First-principles data

* In₃La (Pm3̄m): GGA-PBE Poisson's ratio (Hill average) 0.263, longitudinal speed of sound in a polycrystal 3.507 km/s, transverse speed of sound in a polycrystal 1.989 km/s, elastic Debye temperature 217.9 K; vs expt.: Debye temperature 168.5 K (calorimetric, from lattice specific heat above 20 K)
* Bi₂Mg₄BrCl (P2/m): PET-OMat-S (machine-learned potential) Poisson's ratio (Hill average) 0.316, longitudinal speed of sound in a polycrystal 3.361 km/s, transverse speed of sound in a polycrystal 1.742 km/s, elastic Debye temperature 178.8 K
* Cd₃ZnTe₄ (P4̄3m): WC Poisson's ratio (Hill average) 0.366, longitudinal speed of sound in a polycrystal 3.310 km/s, transverse speed of sound in a polycrystal 1.521 km/s, elastic Debye temperature 159.2 K
* SnSiO₄ (F4̄3m): GGA-PBEsol Poisson's ratio (Hill average) 0.405, longitudinal speed of sound in a polycrystal 7.305 km/s, transverse speed of sound in a polycrystal 2.920 km/s, elastic Debye temperature 349.2 K
* gray tin (Sn): GGA-PBE Poisson's ratio (Hill average) 0.259, Vickers hardness (empirical estimate) 3.122 GPa, longitudinal speed of sound in a polycrystal 3.439 km/s, transverse speed of sound in a polycrystal 1.961 km/s, elastic Debye temperature 195.3 K; vs expt.: Debye temperature 210 K (gray); Sn (I41/amd): Poisson's ratio 0.36, longitudinal speed of sound 3.32 km/s (298 K), transverse speed of sound 1.67 km/s (polycrystal, 295 K); Sn (bct, I41/amd): Vickers hardness 5 kgf/mm² (annealed)
* CsCl-type AlRh: GGA-PBE Poisson's ratio (Hill average) 0.292, longitudinal speed of sound in a polycrystal 6.334 km/s, transverse speed of sound in a polycrystal 3.435 km/s, elastic Debye temperature 477.8 K
* PbMg₂ (Fm3̄m): r2SCAN+D3(BJ) Poisson's ratio (Hill average) 0.203, longitudinal speed of sound in a polycrystal 4.035 km/s, transverse speed of sound in a polycrystal 2.465 km/s, elastic Debye temperature 273.6 K; vs expt.: Poisson's ratio 0.21, Debye temperature 244 K (300 K)
* BiSn (Fm3̄m): r²SCAN Poisson's ratio (Hill average) 0.286, longitudinal speed of sound in a polycrystal 3.147 km/s, transverse speed of sound in a polycrystal 1.723 km/s, elastic Debye temperature 181.2 K
* carobbiite (KF): GGA-PBEsol Poisson's ratio (Hill average) 0.272, longitudinal speed of sound in a polycrystal 4.739 km/s, transverse speed of sound in a polycrystal 2.654 km/s, elastic Debye temperature 331.9 K; vs expt.: Poisson's ratio 0.275 (rock salt, 295 K, Hill average of single-crystal constants, ultrasonic pulse), longitudinal speed of sound 4.64 km/s (at 298 K), transverse speed of sound 2.55 km/s (rock salt, polycrystal), Debye temperature 336 K (from elastic constants at 4.2 K)
* Si-I: revTPSS Poisson's ratio (Hill average) 0.230, Vickers hardness (empirical estimate) 9.368 GPa, longitudinal speed of sound in a polycrystal 8.729 km/s, transverse speed of sound in a polycrystal 5.172 km/s, elastic Debye temperature 627.2 K; vs expt.: Poisson's ratio 0.28 (298 K), Vickers hardness 11.7 GPa (175 g load), longitudinal speed of sound 8.99 km/s (single crystal), transverse speed of sound 5.3 km/s (cubic), Debye temperature 636 K (diamond, calorimetric, low-temperature limit)
* Si₅Ge₃ (P4̄3m): r²SCAN Poisson's ratio (Hill average) 0.203, Vickers hardness (empirical estimate) 9.817 GPa, longitudinal speed of sound in a polycrystal 7.018 km/s, transverse speed of sound in a polycrystal 4.286 km/s, elastic Debye temperature 510.6 K
* 3C-AlN: LDA Poisson's ratio (Hill average) 0.240, Vickers hardness (empirical estimate) 19.35 GPa, longitudinal speed of sound in a polycrystal 10.57 km/s, transverse speed of sound in a polycrystal 6.187 km/s, elastic Debye temperature 942.8 K; vs expt.: AlN (P63mc): Poisson's ratio 0.237 (ceramic, sintered, 4-6 um grains, 1-2% voids), longitudinal speed of sound 10400 m/s, or 10.4 km/s (single crystal, thickness extensional mode), Debye temperature 1000 K (calorimetric, Debye fit to Cp over wide temperature range); AlN (wurtzite, P63mc): Knoop hardness 1200 kgf/mm² (300 K), transverse speed of sound 6333 m/s